## orthorhombic Nb₂PdSi₂ (Immm), -0.75% uniaxial strain along [100]
HSE06 results
electronic density of states near the Fermi level (within about 0.2 eV): 0.234 states/eV per atom
strain energy E_s: 0.715 meV/atom
axial stress under uniaxial loading (tensile positive): -1.901 GPa

## hexagonal NaH (P6₃/mmc)
r²SCAN results
remark: without LO-TO splitting
top zone-centre optical mode: 1008 cm⁻¹
experimental value: NaH (Fm-3m): highest zone-centre phonon = 500.3 cm⁻¹ (powder, zone-centre TO phonon)

## trigonal Zr₂Sn₂PtS₁₀ (P3̄m1), at 1.5 GPa
rVV10 results
remark: without LO-TO splitting
top zone-centre optical mode: 346 cm⁻¹

## MgCd2ZnO4 (Pm)
GGA-PBEsol results
V/N: 13.8 Å3/atom